Calculated properties

Y$_2$O$_2$Te [I4/mmm, No. 139], -1% (001) biaxial strain by PBEsol (remark: without LO-TO splitting) => highest optical phonon frequency at Γ 531 cm-1
Ni2SeTe [P-3m1] by SCAN (remark: doubtful) => DOS near E$_F$ (about ±0.2 eV) 0.552 states/eV per atom
ordered AlP$_{0.5}$As$_{0.5}$ [Pmn2$_1$, No. 31] by HSE06 => theoretical electronic band gap 2.09 eV
Ge$_3$SiC [R3m, No. 160] by GFN1-xTB (tight binding) (remark: without LO-TO splitting) => highest optical phonon frequency at Γ 537 cm-1
ordered Si$_{0.5}$Ge$_{0.125}$Sn$_{0.375}$ [Cm, No. 8], +2.4% (001) biaxial strain by PET-OMat-S (machine-learned potential) => V/N 26.9 Å3/atom
bcc Fe [Im$\bar{3}$m, No. 229] by PBE => V/N 11.3 Å3/atom; vs experimental value: volume 11.70 Å³/atom (8 K, diffraction)
BaS$_2$ [Cmmm, No. 65] by r²SCAN (remark: doubtful: it includes the strain energy of another functional's geometry) => relative total energy (I4/mmm phase taken as zero) 8.76 meV atom⁻¹
Ge5Si7 [Cm] by PBEsol => V/N 21.0 Å3/atom